First-principles data

We ran r2SCAN on a (131)-oriented ZnPdMg surface [Cmcm, orthorhombic] and found that its work function is 4.11 eV. We ran r²SCAN+rVV10 on Pt2KSe3 [R-3m, rhombohedral] and found that its bulk modulus is 35 GPa. We ran r²SCAN+U on quadruple perovskite Fe4Cu3NdO12 and found that its bulk modulus is 208 GPa. When a Ca interstitial in Y5Gd3O12 [P1, triclinic] is calculated with r2SCAN, the binding energy of one added Ca atom is -3.10 eV, the voltage for one added Ca atom is -1.55 V, the volume that one added Ca atom takes up is 12.5 Å³ and the change of the cell's net moment with one Ca atom added is 0.00 μB. We ran r2SCAN on a (0001)-oriented Fe9Nb2Er surface [R-3m, rhombohedral] and found that its surface energy is 2.34 J/m2. When PtGeSe [Pca21, orthorhombic] is calculated with r²SCANh, the volume is 18.4 Å³/atom. Experimentally, it has a volume of 18.24 Å³/atom (diffraction). We ran r²SCANh on WZn8Ag16Si7O32 [P1, triclinic] and found that its density is 6.12 g/cm³ and its energy above competing phases is 61 meV/atom. When TeSe4 [Cc, monoclinic] is calculated with r²SCAN+D4, the density is 4.48 g/cm³ and the energy above competing phases is 110 meV/atom.